DFT results

- Be3N2 [P63/mmc], +2.4% (0001) biaxial strain: r2SCAN softest optical mode frequency at q = 0 (negative if unstable) 199.5 cm⁻¹
- TiSiTa2C4 [P2/m], on the lattice of TiAlTa2C4: HSEsol electronic density of states near the Fermi level (within about 0.2 eV) 0.259 states/eV per atom
- Ra2YMoO6 [Fm-3m], +1.5% (001) biaxial strain: HSE06 electronic density of states near the Fermi level (within about 0.2 eV) 0.337 states/eV per atom, strain energy 6.285 meV per atom, direction-averaged in-plane stress σip (positive for tension) 4.136 GPa
- AlPSe4 [I-4]: r²SCAN+rVV10 electron effective mass 0.59 m₀
- SrCu4P2 [R-3m]: r²SCAN+SOC V/N 15.6 Å^3/atom
- wurtzite CdO: r2SCAN (remark: doubtful) isotropic average of the lattice thermal conductivity tensor at room temperature 14.89 W/m·K, κL perpendicular to c at room temperature 12.38 W/m·K, orientation-averaged phonon thermal conductivity at room temperature for isotopically pure material 15.40 W/m·K
- YCrO3 [R-3c], in the unit cell of LaCrO3: r2SCAN net magnetic moment μ 0.60 μB/atom
- TiRhZn [P-3m1]: PBEsol+SOC electronic density of states near the Fermi level (within about 0.2 eV) 0.571 states/eV per atom
- BiSbSe3 [Pmn21]: HSE06+D3(BJ) calculated minimum direct energy gap 1.416 eV
- HfWAu8 [Cmmm]: PBEsol softest optical mode frequency at q = 0 (negative if unstable) 52.43 cm⁻¹
- Na2ZnSiS4 [I-4]: mBEEF hole effective mass (harmonic mean over directions) 1.618 m₀
- A15 V3Ir [Pm-3n], +0.75% shear strain between [001] and [110]: HSE06 electronic density of states near the Fermi level (within about 0.2 eV) 0.341 states/eV per atom, strain energy 0.299 meV per atom, shear stress τ 0.948 GPa
- ThCr2Si2-type BaRh2As2 [I4/mmm]: PBEsol ρλ product along [001] 14.49 10⁻¹⁶ Ω m²
- MgCdHg2Se4 [Pm], in the unit cell of MgCdHg2S4: HSE06 (remark: without LO-TO splitting) ω_max(Γ) 337 cm⁻¹
- In2Al3N5 [R3m]: PBEsol (remark: doubtful) c-axis phonon thermal conductivity κph at room temperature 33.35 W/m·K
- TaZnGe2 [P4/mmm]: r²SCAN+rVV10 electronic density of states near the Fermi level (within about 0.2 eV) 0.417 states/eV per atom, average vF 8.200 10⁵ m/s
- BaCo2F6 [P-31m], +1.6% strain applied along the [11-20] axis: PBEsol (remark: without LO-TO splitting) ω_max(Γ) 443 cm⁻¹
- C3GeSi10 [R3m]: MACE-MPA-0 (machine-learned potential) softest optical mode frequency at q = 0 (negative if unstable) 50.77 cm⁻¹
- Pb3SnSe4 [R-3m]: GW (G0W0 from r²SCAN) calculated Eg 0.43 eV
- Lu3Zr2N4 [P-3m1]: PBEsol electronic density of states near the Fermi level (within about 0.2 eV) 0.383 states/eV per atom, G_Hill 62.95 GPa, Young's modulus (Voigt–Reuss–Hill average) 167.6 GPa, single-crystal elastic constant C11 350.8 GPa, single-crystal elastic constant C12 89.83 GPa, single-crystal elastic constant C13 79.36 GPa
- AgPt3Cu2Al2 [Fmmm]: HSE06 S-wave velocity of the polycrystalline material 2.373 km s⁻¹, Debye temperature ΘD from the average sound velocity 327.7 K
- TiSe2 [Pbca]: r2SCAN softest optical mode frequency at q = 0 (negative if unstable) 57.56 cm⁻¹
- RbPBr6 [C2/m]: PBEsol (remark: without LO-TO splitting) ω_max(Γ) 352 cm⁻¹
- wurtzite BeO [P63mc], -1% strain applied along the [1-100] axis: HSE06 calculated Eg 9.64 eV [observed: unstrained BeO (wurtzite, P63mc): band gap 10.6 eV]
- TeSbBr [P3m1]: r²SCAN+D3(BJ) V/N 33.2 Å^3/atom
- NaHS [I4/m], -1.2% (001) biaxial strain: GW (G0W0 from r²SCAN) calculated minimum direct energy gap 5.048 eV
- Cu4GaAl3 [P4/mmm]: MS1 formation energy from the elements -0.18 eV atom⁻¹
- Zr3Ti3SiAs2 [P-62m]: PBEsol (remark: doubtful) electron-phonon resistivity at 300 K 78.3 uOhm cm
- ZnAlPSe [R3m], +0.8% (0001) biaxial strain: HSE06 calculated Eg 2.94 eV
- CdHgS2 [R3m]: r2SCAN calculated Eg 0.44 eV
- MgTiIrGa [F-43m], +1% strain applied along the [111] axis: HSE06 calculated minimum direct energy gap 1.731 eV, strain energy 1.219 meV per atom, uniaxial tensile stress (negative in compression) 2.740 GPa
- AgZr [P-3m1]: TM V/N 19.8 Å^3/atom [observed: AgZr (P4/nmm): volume 19.85 Å³/atom (diffraction)]